{"formula": "trigonal indium aluminum antimonide InAl2Sb3", "sg": "P3m1, no. 156", "case": "Zn replacing In (Zn_In) (site 2 of 2), 16.7% Zn doping", "xc": "DFT-PBE", "computed largest E_g near the Fermi energy [eV]": 0.413, "computed ε(lowest unoccupied) − ε(highest occupied) [eV]": 0.000}
{"formula": "rhombohedral AlBN2", "sg": "R3m, no. 160", "xc": "HSE06@PBE", "computed band gap E_g [eV]": 4.46}
{"formula": "orthorhombic ordered CuSe0.5Te0.5", "sg": "Pmm2, no. 25", "xc": "DFT-r2SCAN", "density of states within about 0.4 eV of the Fermi energy [states/eV per atom]": 0.459}
{"formula": "Nb2VSn", "sg": "Ama2", "xc": "DFT-r2SCAN", "remark": "doubtful: it includes the strain energy of another functional's geometry", "enthalpy of mixing ΔH_mix from the Pm-3n end members V3Sn and Nb3Sn [meV atom⁻¹]": 33.76}
{"formula": "antifluorite K2O", "case": "F replacing O (F_O), 1 of 8 replaced", "xc": "DFT-r2SCAN", "unit-cell edge length a [Å]": 6.457, "⟨d⟩ from the doped site to its 8 NNs [Å]": 2.908, "volume change per atom [%]": 4.028}
{"formula": "cubic Co-Ni-Fe compound Co3NiFe8", "sg": "Pm-3m, no. 221", "case": "In replacing Fe (In_Fe), 1 of 16 replaced", "xc": "DFT-PBEsol", "unit-cell edge length a [Å]": 5.428, "⟨d⟩ from the doped site to its 4 NNs [Å]": 2.476, "volume change per atom [%]": 2.421}
{"formula": "hexagonal titanium vanadium silicide Ti3V2Si3", "sg": "P6_3/mcm, no. 193", "case": "neutral vanadium vacancy (Vac_V), 32-atom supercell", "xc": "DFT (LDA)", "density of states within about 0.4 eV of the Fermi energy [states/eV per atom]": 0.665}
{"formula": "monoclinic ZrHf2S3Se3", "sg": "Cm, no. 8", "xc": "PET-OMAD-S+D3(BJ) (machine-learned potential)", "volume [Å3/atom]": 21.5}
{"formula": "Sn2CGe", "sg": "R3m", "xc": "PET-MAD-S 1.6 (machine-learned potential)", "enthalpy of formation [eV per atom]": 0.63}
{"formula": "CdS", "sg": "P63mc", "case": "(10-10) surface, 7.3 Å film", "xc": "DFT-HSE06", "E_vac − E_VBM [eV]": 6.43, "measured": "CdS (phase not stated): ionisation energy = 7.26 eV (photothreshold)"}
{"formula": "MnCoNi2", "sg": "F-43m", "case": "(110) surface, 5.9 Å film", "xc": "DFT-PBEsol", "remark": "doubtful", "density of states within about 0.2 eV of the Fermi energy [states/eV per atom]": 1.179}
{"formula": "rhombohedral ordered Ba0.5Sr0.5TiO3", "sg": "R3m, no. 160", "case": "Cl replacing O (Cl_O) (6-fold site), 8.33% Cl doping", "xc": "DFT-PBE", "unit-cell edge length a [Å]": 5.809, "unit-cell edge length c [Å]": 14.19, "average distance from the dopant atom to the nearest neighboring atom [Å]": 2.456, "volume change per atom [%]": 5.223}
{"formula": "AlGaAs2", "sg": "P4/mmm", "xc": "DFT-PBE", "density of states within about 0.4 eV of the Fermi energy [states/eV per atom]": 0.462, "enthalpy of mixing ΔH_mix from the Fm-3m end members AlAs and GaAs [meV atom⁻¹]": 5.452}
{"formula": "tetragonal tantalum niobium carbide Ta2NbC3", "sg": "I4/mmm, no. 139", "case": "N replacing C (N_C) (next to 4 Nb and 2 Ta), 1 of 15 replaced", "xc": "DFT-PBE", "ΔE_sub [eV]": -0.76}
{"formula": "rhombohedral copper chromium selenide CuCrSe2", "sg": "R3m, no. 160", "xc": "DFT (LDA)", "volume [Å3/atom]": 17.7, "measured": "volume = 18.89 Å³/atom (diffraction)"}
{"formula": "monoclinic ordered Sn0.5Si0.5O2", "sg": "P2_1, no. 4", "case": "(0 0 1) facet, 9.4 Å thin film", "xc": "DFT-PBE", "E_vac − E_VBM [eV]": 8.16}
{"formula": "BiSbS3", "sg": "R3m", "case": "sheet, 1 layer", "xc": "r²SCAN+D3(BJ)", "remark": "doubtful", "CBM depth below vacuum [eV]": 5.09}
{"formula": "zinc blende CdO", "case": "(1 1 0) facet, 7.3 Å thin film", "xc": "DFT-PBE", "CBM depth below vacuum [eV]": 5.05}
{"formula": "tetragonal ordered Sn0.75Si0.25", "sg": "P-4m2, no. 115", "xc": "DFT-PBE", "θ_D^el [K]": 238.3}
{"formula": "Ba2HF3", "sg": "R3m", "case": "Se substituting for F (site 3 of 3), 1 in 12", "xc": "vdW-DF2", "cell spin magnetic moment [μ_B]": 1, "maximum spin magnetic moment on a single atom [μ_B]": 0.484}
{"formula": "B19 IrMo", "sg": "Pmma, no. 51", "case": "(1 0 0) facet, 8.9 Å thin film", "xc": "r²SCAN+rVV10", "work function Φ [eV]": 4.95}
{"formula": "orthorhombic ordered Hf0.75Zr0.25O2", "sg": "Pmm2, no. 25", "case": "In replacing Hf (In_Hf) (site 2 of 2), 1 of 6 replaced", "xc": "DFT-HSE06", "computed largest E_g near the Fermi energy [eV]": 5.139, "computed ε(lowest unoccupied) − ε(highest occupied) [eV]": 0.000}
{"formula": "CdMgSSe", "sg": "Pmm2", "case": "N substituting for S, 1 in 8", "xc": "DFT-PBEsol", "computed largest E_g near the Fermi energy [eV]": 1.451, "computed ε(lowest unoccupied) − ε(highest occupied) [eV]": 0.000}
{"formula": "Al2NP", "sg": "P3m1", "xc": "DFT-PBE", "unit-cell edge length a [Å]": 3.486, "unit-cell edge length c [Å]": 5.794}
{"formula": "trigonal gallium aluminum antimonide Ga5AlSb6", "sg": "P3m1, no. 156", "case": "Si replacing Sb (Si_Sb) (site 6 of 6), 1 of 18 replaced", "xc": "TPSS", "computed largest E_g near the Fermi energy [eV]": 0.305, "computed ε(lowest unoccupied) − ε(highest occupied) [eV]": 0.000}
{"formula": "CoI2", "case": "sheet", "xc": "DFT-PBE", "remark": "doubtful", "lattice parameter b [Å]": 6.991}
{"formula": "triclinic manganese zinc aluminum telluride MnZnAl4Te8", "sg": "P1, no. 1", "case": "neutral Al interstitial (Al_i), 28-atom supercell", "xc": "DFT (LDA)", "cell spin magnetic moment [μ_B]": 9, "maximum spin magnetic moment on a single atom [μ_B]": 4.258}
{"formula": "monoclinic PtIrGeSi", "sg": "P2_1/m, no. 11", "case": "(0 1 0) facet, 5.4 Å thin film", "xc": "DFT (LDA)", "remark": "doubtful: it includes the strain energy of another functional's geometry", "surface energy σ [J m-2]": 1.98}
{"formula": "trigonal ordered InSe0.75S0.25", "sg": "P3m1, no. 156", "case": "neutral Se interstitial (Se_i), 32-atom supercell, elemental reference states", "xc": "DFT-PBEsol", "remark": "doubtful: it includes the strain energy of another functional's geometry", "ΔE_f [eV]": 1.73}
{"formula": "tetragonal Fe-Co-Ni compound Fe2CoNi2", "sg": "I4mm, no. 107", "xc": "DFT-PBEsol", "total magnetic moment per atom [μB per atom]": 1.63}
{"formula": "3C-SiC", "case": "(1 1 0) facet, 12.3 Å thick hydrogen-passivated film", "xc": "DFT-r2SCAN", "CBM depth below vacuum [eV]": 3.06}
{"formula": "tetragonal ordered Al0.5In0.5N", "sg": "P-4m2, no. 115", "xc": "PW91", "computed band gap E_g [eV]": 1.06, "measured": "Al0.5In0.5N (alloy, wurtzite, P63mc): optical gap = 2.56 eV (film, sputtered on sapphire, degenerate n-type 10^20-10^21 cm-3, Burstein-Moss shifted)"}